First-principles data

SevenNet-l3i5 (machine-learned potential) predicts that Co_Cu (7-fold site) in Al₂Cu₄HfSr (P6̄m2) (1 in 16) has a substitutional energy of -0.12 eV.

HISS gives SmPtSi (I41md) a magnetic moment per atom of 1.76 μB/atom.

LDA gives the (111) surface of TiRh3 (Pm-3m) (6.6 Å film) a WF of 5.22 eV.

HSE03 gives Co₆Ga₅Ge(010) (Cmmm) (6.0 Å film) (remark: doubtful) a WF of 4.22 eV.

PBEsol gives Nb_Ta in Mo₉Ta₂ (P1̄) (1 in 6) a substitutional energy of 0.17 eV.

r2SCAN predicts that In₂Nb₅(001) (C2/m) (14.7 Å film) has a specific surface energy of 2.12 J/m^2.

PBEsol predicts that Sc2Hf3Co2 (P-1) has a V/N of 18.5 Å^3/atom.

r2SCAN predicts that Ag₃LiSe₄Zr (P4̄3m) has a ΔH_f of -0.81 eV atom⁻¹.

HSEsol predicts that B₄C₄Li₃Na (P6̄m2) has a bulk modulus B_0 of 158 GPa.

HSE06 predicts that the (010) surface of Sc2SiSe (Cmcm) (10.4 Å film) (remark: doubtful: it includes the strain energy of another functional's geometry) has a specific surface energy of 0.26 J/m^2.

vdW-DF2 gives Hf3Ti2Ge3 (P63/mcm) a DOS near E_F (about ±0.4 eV) of 0.659 states/eV per atom.

HSEsol predicts that Sb substituting for N (site 1 of 3) in Ta2Nb4CN5 (P-6m2) (1 in 20) has a DOS near E_F (about ±0.4 eV) of 0.215 states/eV per atom.

PBEsol predicts that AsGePZn (Cc) has a bulk modulus B_0 of 76 GPa.

SevenNet-l3i5 (machine-learned potential) predicts that CrPt₁₂V₃ (Im3̄m) has a polycrystalline shear wave velocity of 2.133 km s⁻¹ and a Debye temperature Θ_D from the average sound velocity of 288.5 K.

PET-OMat-S+D3(BJ) (machine-learned potential) predicts that HfS₆SnTi (R3) has a single-crystal elastic constant C44 of 14.22 GPa and a ν_H of 0.254.

rVV10 gives monoclinic aluminum niobate(110) (7.2 Å film) a calculated minimum vertical band gap of 3.854 eV.

HISS gives Pb₅SSe₃Te(100) (I4mm) (8.7 Å film) an electron affinity χ of 3.47 eV.

MEAM (force field) gives Fe₅Mn₂ (P1̄) a V/N of 11.9 Å^3/atom.

HSE06 predicts that Ru substituting for Ti in Ti2InN (P63/mmc) (1 in 16) has a DOS near E_F (about ±0.4 eV) of 0.380 states/eV per atom.

vdW-DF3-opt1 predicts that Br_S (site 3 of 3) in Ag₂GePbS₄ (Ama2) (4.17% Br) has a calculated largest eigenvalue gap in the neighborhood of the Fermi level of 0.828 eV and a calculated highest occupied to lowest unoccupied eigenvalue gap of 0.000 eV. As measured, undoped Ag2GePbS4 (Ama2) has a band gap of 1.82 eV (absorption onset).

PBEsol predicts that BaCaTe₄ (P4/nbm) has a single-crystal elastic constant C44 of 21.39 GPa, a ν_H of 0.270, an isotropic aggregate V_P of 3.356 km s⁻¹, a polycrystalline shear wave velocity of 1.883 km s⁻¹ and a Debye temperature Θ_D from the average sound velocity of 193.8 K.

r2SCAN predicts that neutral Pt_V in Fe₃Pt₃V₂ (Pmmm) (32-atom cell, from the pure elements) (remark: doubtful) has an E_f of 0.59 eV.

optB88-vdW gives HfMoZnZr (F4̄3m) a DOS near E_F (about ±0.2 eV) of 0.873 states/eV per atom and an average Fermi velocity of 3.847 10⁵ m/s.

PET-OMAD-S (machine-learned potential) gives Ga₅P₂Sb₃ (R3m) a wavenumber of the lowest-lying optical phonon at the Brillouin zone centre (negative if imaginary) of 34.29 cm⁻¹.